rev-vdW-DF2 predicts that lead metastannate (PbSnO3) (C2/m, no. 12) (-0.75% biaxial strain parallel to (001)) has a volume per atom of 15.5 Å³/atom. When unstrained PbSnO3 (Fd-3m) is measured, the volume is 15.39 Å³/atom (diffraction).

HSE06 gives Mn1 Sb4 Se7 (C2/m, no. 12) (up-up-down spin configuration) a largest atomic spin magnetic moment of 4.484 μB.

PBEsol gives beta-W-type Nb3In a density of states N(E) averaged over approximately EF ± 0.2 eV of 1.550 states/eV per atom.

LDA predicts that Cu2 O5 Ru1 (I4mm, no. 107) (remark: doubtful: it includes the strain energy of another functional's geometry) has a formation energy from the elements of -0.81 eV per atom.

HSE12 gives Ag1 Ca1 Pb2 (P4/nmm, no. 129) a theoretical Eg of 0.00 eV.

r2SCAN+D3(BJ) predicts that Pb1 Te2 Zn1 (R3m, no. 160) (+2% biaxial strain parallel to (0001)) has a conduction-band effective mass of 0.18 m_e.

r2SCAN+SOC gives Fe3 Ta2 Zr1 (P4/mmm, no. 123) ((100)-layered antiferromagnetic order) a net magnetization of 0.00 μ_B/atom.

PBEsol+DMFT predicts that V6N (P-31m) has a largest persistent d-electron local moment in the paramagnet of 0.290 μB, a max. instantaneous d moment of 1.904 μB and a quasiparticle mass enhancement 1/Z of 1.371.

evGW@r2SCAN predicts that β-indium monoselenide (P63/mmc, no. 194) (under +2.4% shear between [1-100] and [11-20]) has a theoretical min. direct gap of 1.547 eV. In the lab, InSe (P63/mmc) shows a band gap of 1.34 eV (as the energy of the lowest free exciton, at 17 K, by optical absorption, on a single crystal).

HISS gives Cd1 Mn1 Nb1 O6 Zn1 (P1, no. 1) ((010)-layered antiferromagnetic order) a theoretical Eg of 3.74 eV.

SevenNet-l3i5 (machine-learned potential) predicts that EuAuAg (C2/m) (remark: without LO-TO splitting) has a maximum zone-center phonon frequency (no LO-TO splitting) of 131 cm-1.

v2-sregTM gives L10 NiPt (P4/mmm) (+3% shear strain between [001] and [100]) a net magnetization of 0.56 μ_B/atom. In the lab, unstrained Ni0.5Pt0.5 (alloy, Fm-3m) shows a saturation moment per atom of 0.22 μB (average moment per atom).